Calculated properties

formula & space group & case & functional & remark & result & experiment \\
\hline
HgSn₂ZnO₄ & P4/nmm & - & rVV10 & - & lattice parameter a 3.924 Å; cell length c 17.18 Å; D_calc 7.125 g/cm³; mean distance to the closest neighbouring atom 2.169 Å & - \\
In3GaPAs3 & Pmm2 & +0.75% uniaxial strain along [100] & GGA-PBEsol & - & lattice parameter a 4.221 Å; unit-cell edge length b 4.188 Å; cell length c 11.85 Å; D_calc 5.310 g/cm³; mean distance to the closest neighbouring atom 2.547 Å; d_min(Ga–first shell) 2.491 Å & - \\
ZnSn₂GeO₄ & Cm & - & GGA-PBE & - & lattice parameter a 5.494 Å; unit-cell edge length b 5.462 Å; cell length c 9.430 Å; D_calc 5.334 g/cm³; mean distance to the closest neighbouring atom 2.058 Å; lattice angle β of the conventional cell 104.8 ° & - \\
Ti₂V₂Si₃Pd & Pm & +1% [001] uniaxial strain & r²SCAN & - & lattice parameter a 5.115 Å; unit-cell edge length b 3.585 Å; cell length c 6.391 Å; D_calc 5.512 g/cm³; mean distance to the closest neighbouring atom 2.458 Å; d_min(Pd–first shell) 2.352 Å & - \\
paraelectric lithium niobate & R3̄c & - & GGA-PBEsol & - & lattice parameter a 5.184 Å; cell length c 13.64 Å; D_calc 4.642 g/cm³; mean distance to the closest neighbouring atom 1.972 Å; d_min(Li–first shell) 1.971 Å; first-shell Li bond distance (max.) 1.971 Å & a = 5.138, c = 13.499 Å (diffraction); LiNbO3 (trigonal, R3c): density = 4.65 g/cm³ \\
PdAuAg₆ & P4/mmm & -1% [001] uniaxial strain & r²SCAN & - & lattice parameter a 4.099 Å; cell length c 8.076 Å; D_calc 11.63 g/cm³; mean distance to the closest neighbouring atom 2.866 Å; d_min(Au–first shell) 2.898 Å; first-shell Au bond distance (max.) 2.899 Å & - \\
CoTiNi₂Ge₄ & Pm & - & GGA-PBEsol & - & lattice parameter a 5.463 Å; unit-cell edge length b 3.584 Å; cell length c 5.735 Å; D_calc 7.614 g/cm³; mean distance to the closest neighbouring atom 2.378 Å; lattice angle β of the conventional cell 90.83 ° & - \\
InGa₂AlO₆ & Cm & at 3 GPa & GGA-PBE & - & lattice parameter a 12.30 Å; unit-cell edge length b 3.111 Å; cell length c 6.080 Å; D_calc 5.549 g/cm³; mean distance to the closest neighbouring atom 1.889 Å & - \\
KAuSeO₆ & P312 & at 12 GPa & GGA-PBE & doubtful & lattice parameter a 5.058 Å; cell length c 5.254 Å & - \\
NbZr₂O₆ & I4/mmm & - & GGA-PBEsol & - & lattice parameter a 3.563 Å; cell length c 15.00 Å; D_calc 6.476 g/cm³; mean distance to the closest neighbouring atom 2.168 Å; d_min(Zr–first shell) 2.185 Å; first-shell Zr bond distance (max.) 2.190 Å & - \\
WMoO₆ & Imma & +3.6% [001] uniaxial strain & DFT-LDA & - & lattice parameter a 7.412 Å; unit-cell edge length b 7.413 Å; cell length c 8.099 Å; D_calc 5.609 g/cm³; mean distance to the closest neighbouring atom 1.805 Å; d_min(W–first shell) 1.740 Å & - \\
TiTa2NbC4 & R3m & - & GGA-PBEsol & - & lattice parameter a 3.122 Å; cell length c 30.51 Å; D_calc 10.65 g/cm³; mean distance to the closest neighbouring atom 2.198 Å; d_min(Nb–first shell) 2.211 Å; first-shell Nb bond distance (max.) 2.226 Å & - \\